Simulation summary

formula  symmetry  system  theory  remark  result  experiment
Au3Zn2  C2/m  -  GGA-PBEsol  -  density of states within about 0.4 eV of the Fermi energy 0.246 states/eV per atom  -
CdBi2Te2Se2  C2  -  HSE06 hybrid DFT  -  ⟨d⟩ from the Bi site to its 4 NNs 2.927 angstrom  -
MnCo2Sn3  Cmmm  -  HSE06 hybrid DFT  doubtful: it relaxed to a cell whose proportions differ from the given one's by over 8%  density of states within about 0.2 eV of the Fermi energy 0.272 states/eV per atom; spin polarisation near the Fermi level 23.81 %; maximum site-projected spin moment 4.038 Bohr magnetons  -
ordered Mg0.25Cd0.75Se  P-43m  -  r2SCAN meta-GGA  -  theoretical energy gap 1.56 eV  -
CsLaO2  R3m  -  HSE06+BSE  -  n(589 nm) with excitonic effects 2.096  -
Zn3WN4  I-42m  -  r2SCAN+D3(BJ)+SOC  -  conduction-band effective mass 0.67 m₀  -
Ba2ZrSnO6  Fm-3m  at 1.5 GPa  rigid-ion Morse (force field)  -  volume 14.3 Å³ per atom  -
Hf2InO  R3m  -  HSE06 hybrid DFT  -  density of states within about 0.2 eV of the Fermi energy 0.489 states/eV per atom; average v_F 3.667 10⁵ m/s  -
ordered Ga0.2Al0.8N  Imm2  +1% [100] uniaxial strain  GGA-PBEsol  -  volume 10.7 Å³ per atom  -
Zr2TiNb6  Fmmm  at 9 GPa  HSEsol  -  density of states within about 0.2 eV of the Fermi energy 1.125 states/eV per atom  -
In2GaAl2As5  Imm2  -  GW (G0W0 from PBEsol)  -  theoretical smallest direct gap 1.270 eV  -
AlInP2  Pmn21  -  r2SCAN meta-GGA  -  theoretical smallest direct gap 1.923 eV  Al0.5In0.5P (alloy, F-43m): smallest direct gap = 2.69 eV (film, 5 K)
La2Ge2Te  R-3m  -  DFT-LDA  -  lowest optical phonon frequency at Γ (imaginary shown as negative) 92.44 cm⁻¹  -
Y6Zn4InGa  C2/m  -  r2SCAN meta-GGA  -  density of states within about 0.4 eV of the Fermi energy 0.658 states/eV per atom  -
Rb2Sc2F4Br3Cl  I4mm  (001) in-plane biaxial strain of -1.5%  r2SCAN meta-GGA  -  lowest optical phonon frequency at Γ (imaginary shown as negative) -46.49 cm⁻¹; average ε_∞ 2.783; directionally averaged long-wavelength refractive index 1.668; double refraction (n_e − n_o) 0.167  -
Zn2SnSe4  I-4  -  WC  -  heat of formation -0.51 eV/atom  -
SrPd7  Fm-3m  at the lattice parameters of CaPd7  HSE12  -  density of states within about 0.2 eV of the Fermi energy 0.803 states/eV per atom  -
PbSn5Se6  C2/m  -  SevenNet-l3i5 (machine-learned potential)  -  volume 28.2 Å³ per atom  -
ordered Cd0.25Hg0.75O  Pm  (010) in-plane biaxial strain of +2%  r2SCAN+D3(BJ)  without LO-TO splitting  maximum zone-center phonon frequency (no LO-TO splitting) 570 cm⁻¹  -
Y2In3Ga3N8  P3m1  -  HSE06 hybrid DFT  -  theoretical smallest direct gap 1.578 eV  -
barium hexafluorostannate  R-3m  +1% [11-20] uniaxial strain  HSE06 hybrid DFT  -  volume 15.5 Å³ per atom  -
Pt2Cu5Ni  I4/mmm  (100) in-plane biaxial strain of -1%  HSE06 hybrid DFT  doubtful: the average over energy may be far from the value at the Fermi level itself, and can even change the other way  density of states within about 0.2 eV of the Fermi energy 0.356 states/eV per atom  -
ScGaAl  P4/nmm  -  r2SCAN meta-GGA  -  density 4.300 g cm⁻³; average nearest-neighbor distance ⟨d_NN⟩ 2.731 angstrom; cell length a 3.946 angstrom; cell parameter along the c axis 7.028 angstrom; ⟨d⟩ from the Sc site to its 9 NNs 2.952 angstrom  -
Ba2Cu2HfS5  C2/m  -  MACE-MPA-0 (machine-learned potential)  -  heat of formation -1.43 eV/atom  -
Sn2S2SeTe  P3m1  +0.5% [1-100] uniaxial strain  r2SCAN+rVV10  -  density of states within about 0.2 eV of the Fermi energy 0.186 states/eV per atom  -
Hf2Zr2CN3  P4/mmm  -  SevenNet-0 (machine-learned potential)  without LO-TO splitting  maximum zone-center phonon frequency (no LO-TO splitting) 518 cm⁻¹  -
Ca2Au2SeTeF2  P4mm  -  HISS  without LO-TO splitting  maximum zone-center phonon frequency (no LO-TO splitting) 293 cm⁻¹  -
Ti2NbRhAl4  Pmmm  -  SevenNet-0 (machine-learned potential)  -  lowest optical phonon frequency at Γ (imaginary shown as negative) 59.99 cm⁻¹  -
TiAuZnGa  Pmmm  -  r2SCAN meta-GGA  -  density of states within about 0.2 eV of the Fermi energy 0.515 states/eV per atom; average v_F 4.751 10⁵ m/s  -
BaLa2Pt  R3m  -  rev-vdW-DF2  doubtful: it includes the strain energy of another functional's geometry  heat of formation -0.53 eV/atom  -
Mo5RhAl2  P-4m2  -  r2SCAN meta-GGA  -  density 8.812 g cm⁻³; average nearest-neighbor distance ⟨d_NN⟩ 2.522 angstrom; cell length a 4.903 angstrom; cell parameter along the c axis 4.990 angstrom; ⟨d⟩ from the Rh site to its 14 NNs 2.865 angstrom  -
BeCd2S2Se  I-4m2  -  GGA-PBEsol  doubtful  static dielectric constant κ 10.3  -